HoPo (I4/mmm, #139) (ε_biax = +1% in the (001) plane) was studied in DFT-PBEsol, where its V/N equals 32.7 Å3/atom. When unstrained HoPo (Fm-3m) is measured, the volume is 29.79 Å³/atom (diffraction). Within DFT (LDA), AmSb (R-3m, #166) is found to have a V/N of 28.9 Å3/atom. Experimentally, AmSb (Fm-3m) has a volume of 30.37 Å³/atom (diffraction). C5HfNb2Si2 (R3m, #160) was studied in PET-OMAD-S (machine-learned potential), where its V/N equals 12.9 Å3/atom. Within PET-OMat-S (machine-learned potential), ramsdellite TiO2 (Pnma) is found to have a V/N of 11.8 Å3/atom. Experimentally, it has a volume of 11.43 Å³/atom (diffraction). Within PET-OMat-S (machine-learned potential), Li2ThN2 (P-3m1) is found to have a V/N of 13.1 Å3/atom. Experimentally, Li2ThN2 (P-3) has a volume of 13.11 Å³/atom (diffraction). Within HSE06+D3(BJ), C3Ge2 (Imma, #74) is found to have a V/N of 11.7 Å3/atom. SiN2 (Pa-3) (-1.2% uniaxial strain along [001]) was studied in DFT (r2SCAN), where its V/N equals 7.2 Å3/atom. Within DFT (r2SCAN), BaSr2AlO4F (I4/mcm) (-0.8% biaxial strain in the (110) plane) is found to have a V/N of 14.7 Å3/atom.